{"compound": "ordered W₀.₅Mo₀.₅S₂", "space_group": "Pmma, #51", "method": "PBE+D3(BJ)", "volume [Å3/atom]": 17.3}
{"compound": "ordered Cs₁.₅Rb₀.₅O", "space_group": "Pn3̄m, #224", "method": "DFT (PBEsol)", "volume [Å3/atom]": 28.6}
{"compound": "SnBiSbTe4", "space_group": "R3m", "method": "r²SCAN+rVV10", "volume [Å3/atom]": 33.3}
{"compound": "ordered In₀.₂Ga₀.₈As", "space_group": "Imm2, #44", "method": "SevenNet-l3i5 (machine-learned potential)", "volume [Å3/atom]": 24.9}
{"compound": "ordered Zr₀.₇₅Ti₀.₂₅O₂", "space_group": "I4̄2m, #121", "method": "rigid-ion Morse (force field)", "volume [Å3/atom]": 11.2}
{"compound": "AgBaF₃", "space_group": "Pm3̄m, #221", "method": "SevenNet-l3i5 (machine-learned potential)", "volume [Å3/atom]": 19.4}
{"compound": "cubic perovskite SrTiO₃", "experiment": "volume = 11.91 Å³/atom (diffraction)", "method": "DFT (PBE)", "volume [Å3/atom]": 12.2}
{"compound": "HfGe₂SiO₈", "space_group": "P2/m, #10", "method": "DFT (r2SCAN)", "volume [Å3/atom]": 9.7}
{"compound": "MoO₃-II", "space_group": "P2₁/m, #11", "experiment": "MoO3 (Pnma): volume = 12.69 Å³/atom (diffraction)", "method": "rVV10", "volume [Å3/atom]": 12.9}
{"compound": "chalcopyrite AgGaS₂", "space_group": "I4̄2d, #122", "experiment": "volume = 21.15 Å³/atom (diffraction)", "method": "DFT (PBE)", "volume [Å3/atom]": 22.3}
{"compound": "L12 La₃In", "space_group": "Pm3̄m, #221", "experiment": "volume = 32.88 Å³/atom (diffraction)", "method": "DFT (PBE)", "volume [Å3/atom]": 32.7}
{"compound": "CdSc2O4", "space_group": "R3m", "method": "DFT (PBEsol)", "volume [Å3/atom]": 13.3}
{"compound": "La₄N₂S₃", "space_group": "Pnnm, #58", "method": "PET-OMat-S (machine-learned potential)", "volume [Å3/atom]": 24.0}
{"compound": "YSc₂In₃AlGaN₈", "space_group": "Cm, #8", "method": "DFT (LDA)", "volume [Å3/atom]": 11.3}
{"compound": "Cu", "space_group": "Fm-3m", "experiment": "volume = 11.49 Å³/atom (180 K, diffraction)", "method": "EAM (force field)", "volume [Å3/atom]": 11.8}
{"compound": "2H-GaP", "experiment": "GaP (F-43m): volume = 20.24 Å³/atom (diffraction)", "method": "PET-OMat-S+D3(BJ) (machine-learned potential)", "volume [Å3/atom]": 20.2}
{"compound": "ordered Hf₀.₅Ti₀.₅NBr", "space_group": "P2₁/m, #11", "method": "SevenNet-0+D3(BJ) (machine-learned potential)", "volume [Å3/atom]": 19.3}
{"compound": "FeCoNiPt", "space_group": "Imm2", "method": "DFT (PBEsol)", "volume [Å3/atom]": 11.9}
{"compound": "CrFe", "space_group": "Pm-3m", "method": "MEAM (force field)", "volume [Å3/atom]": 11.8}
{"compound": "alpha-As₂Se₃", "experiment": "volume = 25.93 Å³/atom (diffraction)", "method": "r²SCAN+D3(BJ)", "volume [Å3/atom]": 26.2}
{"compound": "ordered Cd₀.₇₅Hg₀.₂₅Te₀.₇₅S₀.₂₅", "space_group": "Cm, #8", "method": "DFT (PBEsol)", "volume [Å3/atom]": 31.8}
{"compound": "ordered In₀.₇₅Ga₀.₂₅Se", "space_group": "Cm, #8", "method": "PBE+D3(BJ)", "volume [Å3/atom]": 28.1}
{"compound": "YSiGeTaO₈", "space_group": "I4̄, #82", "method": "DFT (LDA)", "volume [Å3/atom]": 10.0}
{"compound": "Ba₄Zr₂SnPbO₁₂", "space_group": "I4/mmm, #139", "method": "DFT (r2SCAN)", "volume [Å3/atom]": 14.9}